Simulation summary

Task: estimate the PET-MAD-S 1.6 (machine-learned potential) result for cadmium cyanamide (CdCN$_2$) (space group R$\bar{3}$m).
Answer: volume 13 Å³/atom
As measured, it has a volume of 13.10 Å³/atom (diffraction).

Q: What does PET-OMAD-S (machine-learned potential) give for strontium copper silicide (SrCu$_2$Si$_2$) (space group I4/mmm)?
A: The elastic constant C44 is 68.17 GPa, the Poisson's ratio (Hill average) is 0.219, the longitudinal speed of sound in a polycrystal is 5.557 km/s, the transverse speed of sound in a polycrystal is 3.333 km/s and the elastic Debye temperature is 428.3 K.

Task: estimate the PBEsol result for C15 HfZn$_2$ (space group Fd$\bar{3}$m) (biaxially strained by -0.8% in the (001) plane).
Answer: volume 16 Å³/atom
In experiments on unstrained HfZn2 (Fd-3m), the volume is 16.34 Å³/atom (diffraction).

Task: estimate the PBE result for RhAl$_3$ intermetallic (space group Pm$\bar{3}$m).
Answer: volume 15 Å³/atom

Task: estimate the PBEsol+D3 result for zincblende aluminum arsenide (space group F$\bar{4}$3m) ([110] axis strained uniaxially by -1.2%) (remark: doubtful).
Answer: electron effective mass 0.30 m_e
Experiment gives unstrained AlAs (F-43m) an electron mass of 0.71 m_e (low temperature).

Q: What does LDA give for hafnium titanium carbide (HfTiC) (space group Cmmm) (remark: doubtful: it includes the strain energy of another functional's geometry)?
A: The formation energy is -0.7 eV/atom.

Q: What does r2SCAN give for nickel hafnium sulfide (Ni$_3$Hf$_2$S$_2$) (space group R$\bar{3}$m)?
A: The volume is 15 Å³/atom.

Task: estimate the GFN1-xTB (tight binding) result for ordered Ga$_{0.5}$Al$_{0.5}$As (space group R$\bar{3}$m).
Answer: volume 18 Å³/atom

Q: What does LDA give for lithium iodide (LiI) (space group Fm$\bar{3}$m)?
A: The electron effective mass is 0.57 m_e.

Task: estimate the PBEsol result for AgCuAl$_2$ intermetallic (space group Fm$\bar{3}$m).
Answer: density of states within about 0.2 eV of the Fermi level 0.386 states/eV per atom, mean Fermi velocity 8.960 10⁵ m/s, Drude plasma energy (mean over directions) 7.603 eV and resistivity times mean free path, ρλ (mean over directions) 8.469 10⁻¹⁶ Ω m²

Q: What does HSE06 give for rhombohedral aluminum carbide (space group R$\bar{3}$m) (at 16 gigapascals)?
A: The computed band gap is 2.2 eV.
In experiments on Al4C3 (R-3m) at ambient pressure, the band gap is 3.0 eV (approximate value).

Task: estimate the LAK result for Al2PN (space group P-4m2) (remark: doubtful: it includes the strain energy of another functional's geometry).
Answer: energy of mixing from AlP and AlN in the F-43m structure 331.4 meV/atom

Q: What does PBEsol give for vacancy-ordered double perovskite rubidium hexabromopalladate (space group Fm$\bar{3}$m)?
A: The computed smallest direct gap is 0.439 eV.

Q: What does r2SCAN give for TiW$_2$ intermetallic (space group I4/mmm)?
A: The resistivity at 300 K is 15 μΩ cm.

Q: What does PBEsol give for B3N2As (space group I-4m2) (-3% uniaxial strain along [100])?
A: The lowest optical phonon at the zone centre (negative if imaginary) is 252.1 cm⁻¹.

Task: estimate the LDA result for delafossite copper indium oxide (space group R$\bar{3}$m).
Answer: volume 13 Å³/atom
Experimentally, CuInO2 (R-3m) has a volume of 13.60 Å³/atom (diffraction).